{"compound": "orthorhombic RuNb₄", "space_group": "Fmmm", "method": "r2SCAN+rVV10", "cell volume per atom [Å³ per atom]": 17.0}
{"compound": "trigonal SiS₂", "space_group": "P3₂21", "method": "r2SCAN-L", "cell volume per atom [Å³ per atom]": 21.3, "measured": "SiS2 (I-42d): volume = 21.34 Å³/atom (diffraction)"}
{"compound": "trigonal W₂NaCs₃O₈", "space_group": "P3̄m1", "method": "LC-ωPBE", "cell volume per atom [Å³ per atom]": 21.1}
{"compound": "CaHOF", "space_group": "R3m", "method": "r2SCAN meta-GGA", "cell volume per atom [Å³ per atom]": 13.7}